## CdPt2 (Fd-3m)
DFT (PBE) results
remark: without LO-TO splitting
highest phonon wavenumber at q = 0 (without LO–TO splitting): 238 1/cm

## KSnP (P63mc)
DFT (PBEsol) results
remark: without LO-TO splitting
highest phonon wavenumber at q = 0 (without LO–TO splitting): 311 1/cm

## CdAs2O6 (#162), (0001) biaxial strain, ε = -0.75%
DFT (PBEsol) results
remark: without LO-TO splitting
highest phonon wavenumber at q = 0 (without LO–TO splitting): 729 1/cm

## GaAlP2 (P3m1), +1.6% uniaxial strain along [0001], other dimensions held
PET-MAD-S 1.6 (machine-learned potential) results
remark: without LO-TO splitting
highest phonon wavenumber at q = 0 (without LO–TO splitting): 427 1/cm

## CoPtNi6 (#225)
EAM (force field) results
remark: without LO-TO splitting
highest phonon wavenumber at q = 0 (without LO–TO splitting): 312 1/cm

## zinc-blende TaN (F-43m)
DFT (PBE) results
remark: without LO-TO splitting
highest phonon wavenumber at q = 0 (without LO–TO splitting): 367 1/cm

## Ca2SSe (P-6m2)
r2SCAN meta-GGA results
remark: without LO-TO splitting
highest phonon wavenumber at q = 0 (without LO–TO splitting): 231 1/cm

## MgZnSe2 (P3m1), -0.8% biaxial strain in the (0001) plane
vdW-DF-cx results
remark: without LO-TO splitting
highest phonon wavenumber at q = 0 (without LO–TO splitting): 299 1/cm

## delafossite CuInO2 (R-3m), +0.75% biaxial strain in the (0001) plane
DFT (PBE) results
remark: without LO-TO splitting
highest phonon wavenumber at q = 0 (without LO–TO splitting): 623 1/cm
experiment: unstrained CuInO2 (3-layer polytype, R-3m): highest zone-centre phonon 678 cm⁻¹ (powder, Raman)

## HfMo (#65)
DFT (PBEsol) results
remark: without LO-TO splitting
highest phonon wavenumber at q = 0 (without LO–TO splitting): 179 1/cm

## IrWO5 (#38)
DFT (PBEsol) results
remark: without LO-TO splitting
highest phonon wavenumber at q = 0 (without LO–TO splitting): 952 1/cm

## ordered In0.5Ga0.5Se, two-dimensional structure
DFT (PBE) results
remark: without LO-TO splitting
highest phonon wavenumber at q = 0 (without LO–TO splitting): 261 1/cm

## SnTe (#166), same cell size and shape as GeTe
DFT (PBEsol) results
remark: without LO-TO splitting
highest phonon wavenumber at q = 0 (without LO–TO splitting): 108 1/cm
experiment: unstrained SnTe (rock salt, Fm-3m): zone-centre TO phonon 3.2 meV (4 K)

## PdCuSn2 (#156)
MACE-MPA-0 (machine-learned potential) results
remark: without LO-TO splitting
highest phonon wavenumber at q = 0 (without LO–TO splitting): 198 1/cm

## LiVOS (#156)
PET-OMat-S (machine-learned potential) results
remark: doubtful: it relaxed to a cell whose proportions differ from the given one's by over 8%; without LO-TO splitting
highest phonon wavenumber at q = 0 (without LO–TO splitting): 486 1/cm

## Zr3Ag (Pm-3m)
DFT (PBEsol) results
remark: without LO-TO splitting
highest phonon wavenumber at q = 0 (without LO–TO splitting): 198 1/cm